Simulation summary

PBE+D4 run on wurtzite AlN in P63mc, +0.75% biaxial strain in the (0001) plane finished: volume = 10.5 Å³ per atom [experimental value: unstrained AlN (P63mc): volume = 10.43 Å³/atom (diffraction)]
PET-OMat-S (machine-learned potential) run on CuPt-ordered InAs0.5Sb0.5 in R3m finished: volume = 33.1 Å³ per atom
r2SCAN run on Mg3ZnO4 in P4/mmm finished: volume = 9.4 Å³ per atom
SCAN run on scheelite SrWO4 in I41/a, -4.5% biaxial strain in the (001) plane finished: volume = 13.9 Å³ per atom
PBE run on PtBi2 in P-3m1, started as P-3m1 finished: volume = 28.6 Å³ per atom [experimental value: PtBi2 (Pa-3): volume = 25.08 Å³/atom (diffraction)]
PET-OMat-S (machine-learned potential) run on ordered Sc0.25Al0.75N in P3m1 finished: volume = 11.6 Å³ per atom
PBE run on In2Ga3AlN6 in Pm, +1.5% biaxial strain in the (001) plane finished: volume = 13.3 Å³ per atom
LDA run on KSc3VP4 in P-43m, +1.2% biaxial strain in the (001) plane finished: volume = 26.0 Å³ per atom
PBE run on CuNi2O3 in I4/mmm finished: volume = 9.4 Å³ per atom
LDA run on CeRuPO in P4/nmm finished: volume = 15.2 Å³ per atom
rev-vdW-DF2 run on NbW3S7Se in P3m1, +1.6% uniaxial strain along [11-20] finished: volume = 18.8 Å³ per atom
rev-vdW-DF2 run on GeBi4Te7 in P-3m1, +1.2% uniaxial strain along [11-20] finished: volume = 33.5 Å³ per atom
PET-OMAD-S (machine-learned potential) run on ordered Pt2Ge0.25Si0.75 in P2/m, -0.5% biaxial strain in the (001) plane finished: volume = 15.5 Å³ per atom
revPBE run on hexagonal close-packed Ni finished: volume = 11.0 Å³ per atom [experimental value: Ni (Fm-3m): volume = 10.94 Å³/atom (diffraction)]
SevenNet-l3i5 (machine-learned potential) run on ordered NdAl0.5Ga0.5O3 in R-3, -1.5% biaxial strain in the (0001) plane finished: volume = 11.1 Å³ per atom
r2SCAN run on marcasite FeS2 in Pnnm finished: volume = 13.5 Å³ per atom [experimental value: volume = 13.61 Å³/atom (diffraction)]
SevenNet-0 (machine-learned potential) run on EuZn2Ge2 in I4/mmm finished: volume = 20.3 Å³ per atom
PET-OMAD-S (machine-learned potential) run on pyrite PtP2 finished: volume = 15.4 Å³ per atom [experimental value: volume = 15.40 Å³/atom (diffraction)]
SCC-DFTB (tight binding) run on Ag, at 12 GPa finished: volume = 17.5 Å³ per atom [experimental value: Ag (Fm-3m) at ambient pressure: volume = 17.06 Å³/atom (diffraction)]
PBE run on ordered Si0.25Ge0.75 in P3m1, +1% biaxial strain in the (0001) plane finished: volume = 23.4 Å³ per atom
PBE+U run on Sr2FeSb2O6 in I4/mmm finished: volume = 15.1 Å³ per atom
r2SCAN run on ordered InP0.5Sb0.5 in P3m1 finished: volume = 30.3 Å³ per atom
MACE-MPA-0 (machine-learned potential) run on TlGaSeTe in Amm2 finished: volume = 30.6 Å³ per atom
PW91 run on rutile-type SiO2 finished: volume = 8.0 Å³ per atom [experimental value: volume = 7.75 Å³/atom (diffraction)]
PBE+D4 run on LiCuBr2 in P-4m2 finished: volume = 22.2 Å³ per atom
PBEsol run on Pb2FeNbO6 in P4/mmm, -1.5% biaxial strain in the (100) plane finished: volume = 12.1 Å³ per atom
r²SCAN+D3(BJ) run on NbPtS2Se2 in P2/m finished: volume = 21.4 Å³ per atom
GFN1-xTB (tight binding) run on Ga6InAlN8 in P-42m, +0.5% biaxial strain in the (001) plane finished: volume = 13.4 Å³ per atom
PBEsol run on MgV2O6 in C2/m, at 8 GPa finished: volume = 10.2 Å³ per atom [experimental value: MgV2O6 (C2/m) at ambient pressure: volume = 11.28 Å³/atom (diffraction)]
PET-MAD-S 1.6 (machine-learned potential) run on Cu2CdSiSe4 in I-4, +1% uniaxial strain along [001] finished: volume = 22.6 Å³ per atom
PBE run on Sr2PbNbO6 in P4mm finished: volume = 16.0 Å³ per atom
PBE+D3(BJ) run on TiVS4 in P-3m1, -2.4% biaxial strain in the (0001) plane finished: volume = 16.4 Å³ per atom